Simulation summary

* CdZnS2 (P-4m2): DFT-PBE cell volume per atom 23.0 A^3/atom
* rock-salt TiN (Fm-3m): GFN1-xTB (tight binding) cell volume per atom 9.2 A^3/atom [measured: volume = 9.49 Å³/atom (diffraction)]
* L12 LaPd3 (Pm-3m, #221): DFT-PBE cell volume per atom 18.9 A^3/atom [measured: volume = 18.85 Å³/atom (diffraction)]
* Al (I4_1/amd, #141): DFT (r2SCAN) cell volume per atom 18.7 A^3/atom [measured: Al (Fm-3m): volume = 16.60 Å³/atom (diffraction)]
* GaAlN2 (P3m1, #156), (0001)-plane biaxial strain: -1.2%: RPBE cell volume per atom 11.2 A^3/atom
* Ti (P6/mmm): DFT (r2SCAN) cell volume per atom 17.0 A^3/atom [measured: Ti (P63/mmc): volume = 17.64 Å³/atom (diffraction)]
* GeSi3 (P3m1, #156), (0001)-plane biaxial strain: +1.6%: Tersoff (force field) cell volume per atom 21.1 A^3/atom
* Ga2S3 (R-3c, #167): DFT-PBEsol cell volume per atom 17.9 A^3/atom [measured: Ga2S3 (Cc): volume = 21.34 Å³/atom (294 K, diffraction)]
* CaNi2Si2 (I4/mmm, #139): DFT-PBEsol cell volume per atom 14.9 A^3/atom
* body-centered cubic Nb, under an applied pressure of 4 GPa: vdW-DF-cx cell volume per atom 17.3 A^3/atom [measured: Nb (Im-3m) at ambient pressure: volume = 17.98 Å³/atom (diffraction)]
* GeO2 (Fm-3m): PET-OMAD-S (machine-learned potential) cell volume per atom 9.0 A^3/atom [measured: GeO2 (P42/mnm): volume = 9.26 Å³/atom (diffraction)]
* cubic K3Sb (Fm-3m): DFT (r2SCAN) cell volume per atom 37.8 A^3/atom [measured: volume = 38.29 Å³/atom (diffraction)]